Computed values

## wurtzite cadmium oxide, under biaxial strain of +2% in the (11-20) plane
GGA-PBEsol results
a-axis lattice constant: 3.668 angstrom
lattice parameter c: 5.801 angstrom
calculated density: 6.471 g/cm³
average nearest-neighbour interatomic distance: 2.198 angstrom
shortest Cd–neighbor distance in the first coordination shell: 2.198 angstrom
first-shell Cd bond distance (max.): 2.218 angstrom
measured: unstrained CdO (cubic, Fm-3m): density 8150 kg/m³ (298 K)

## BiSc2O4I (P4/mmm)
MACE-MPA-0 (machine-learned potential) results
cell volume per atom: 19.2 Å3/atom

## BaPbZr2O6 (Amm2), -2.4% biaxial strain in the (001) plane
PET-OMat-S (machine-learned potential) results
cell volume per atom: 14.9 Å3/atom

## ordered Sn2Ge0.5Si0.5O4 (P3m1)
GGA-PBEsol results
calculated density: 5.228 g/cm³
average nearest-neighbour interatomic distance: 1.941 angstrom
a-axis lattice constant: 6.749 angstrom
lattice parameter c: 5.666 angstrom
mean Sn-site bond distance (CN = 6): 2.505 angstrom

## ordered Mg0.5Zn0.5O (P3m1)
r²SCAN results
lowest optical phonon frequency at Γ (imaginary shown as negative): 78.70 cm-1
average high-frequency dielectric constant: 3.743
isotropically averaged refractive index n(λ → ∞): 1.935
ne − no: -0.026

## 3C-silicon carbide (F-43m), under biaxial strain of +0.75% in the (110) plane
r²SCAN results
ΔE vs. the undeformed cell: 2.066 meV per atom
average in-plane stress (σxx + σyy)/2 (tensile > 0): 4.319 GPa

## GaAgSeTe (R3m)
PBE+D3(BJ) results
cell volume per atom: 24.5 Å3/atom

## carbon dioxide (Fd-3m)
WC results
cell volume per atom: 10.5 Å3/atom
measured: CO2 (Pa-3): volume 14.82 Å³/atom (150 K, diffraction)

## MoSSe (Cm), under biaxial strain of +0.5% in the (100) plane
SevenNet-l3i5+D3(BJ) (machine-learned potential) results
cell volume per atom: 18.8 Å3/atom

## high-temperature lanthanum borate, uniaxial strain ε = +2% along [001]
PBE+D3 results
cell volume per atom: 13.0 Å3/atom
measured: unstrained LaBO3 (P21/m): volume 12.86 Å³/atom (diffraction)

## tungsten ditelluride, 2D sheet
GGA-PBEsol results
vacuum work function: 4.43 eV

## LuRh2Mn (Fm-3m)
GGA-PBEsol results
remark: without LO-TO splitting
highest phonon wavenumber at q = 0 (without LO–TO splitting): 186 cm-1

## AuTlTe2 (I-4m2), -0.75% biaxial strain in the (001) plane
r²SCAN results
remark: without LO-TO splitting
highest phonon wavenumber at q = 0 (without LO–TO splitting): 129 cm-1

## InBPSb (R3m)
GGA-PBEsol results
a-axis lattice constant: 3.904 angstrom
lattice parameter c: 19.59 angstrom
calculated density: 5.365 g/cm³
average nearest-neighbour interatomic distance: 2.189 angstrom

## ordered Sn0.25Ge0.75Se (Pm), uniaxial strain ε = -1% along [100]
rev-vdW-DF2 results
ΔE vs. the undeformed cell: 0.231 meV per atom
tension-positive uniaxial stress: -0.235 GPa

## SnAlCe (I41md)
r²SCAN results
mean density of states in a window of roughly ±0.2 eV centred on EF: 1.716 states/eV per atom
spin polarization near EF: 86.55 %
largest single-site spin moment (m_max): 0.957 Bohr magnetons

## MoVN2 (R-3m)
GGA-PBEsol results
mean density of states in a window of roughly ±0.2 eV centred on EF: 0.795 states/eV per atom
Fermi velocity averaged over the Fermi surface: 4.176 10⁵ m/s

## In3B2AlSb6 (C222)
SevenNet-0 (machine-learned potential) results
remark: doubtful: it relaxed to a cell whose proportions differ from the given one's by over 8%; without LO-TO splitting
highest phonon wavenumber at q = 0 (without LO–TO splitting): 509 cm-1

## PtPI, 2D sheet
r²SCAN results
remark: doubtful
EA: 3.96 eV

## Mn3SrO7 (Pmmn)
PBE+U results
ΔHf: -1.86 eV per atom

## AlGa2Sb3 (Cc)
GGA-PBEsol results
cell volume per atom: 28.7 Å3/atom

## ordered InSe0.75S0.25 (Cm)
PBE+D3(BJ) results
calculated energy gap: 0.38 eV

## ordered W0.5Mo0.5O3 (P21), under biaxial strain of -1% in the (001) plane
r²SCAN results
remark: doubtful
directional harmonic mean hole mass ⟨1/mh*⟩⁻¹: 1.681 m_e

## ilmenite-type MgGeO3 (R-3), at 2.5 GPa
DFT-LDA results
conduction-band effective mass: 0.34 m_e

## ordered CsPbCl1.5I1.5 (P-4m2)
r2SCAN+rVV10 results
remark: without LO-TO splitting
highest phonon wavenumber at q = 0 (without LO–TO splitting): 219 cm-1

## LuLi2Cl5 (I4/m), uniaxial strain ε = -2.25% along [110]
WC results
remark: doubtful
directional harmonic mean hole mass ⟨1/mh*⟩⁻¹: 1.242 m_e

## ordered Sn0.5Si0.25Ge0.25O2 (Pmmm), under biaxial strain of -0.5% in the (001) plane
HSE06@PBE results
calculated Eg^dir: 2.990 eV

## TaWSe4 (P-6m2), +1.5% biaxial strain in the (0001) plane
rev-vdW-DF2 results
out-of-plane strain normal to (0001): -0.540 %

## Sn2Si3Ge5 (I-4m2), +3% biaxial strain in the (100) plane, other dimensions held
WC results
ΔE vs. the undeformed cell: 19.82 meV per atom
average in-plane stress (σxx + σyy)/2 (tensile > 0): 3.967 GPa

## CsSnI2Br (Imma), Imma order
r²SCAN results
remark: doubtful: it includes the strain energy of another functional's geometry
energy relative to the ordered P4/mmm structure: 3.541 meV per atom

## BaTiIr6Si4 (P6/mmm)
DFT-LDA results
remark: doubtful: it includes the strain energy of another functional's geometry
ΔHf: -0.52 eV per atom

## SnGeSb4Te8 (P2/m)
rev-vdW-DF2 results
cell volume per atom: 31.9 Å3/atom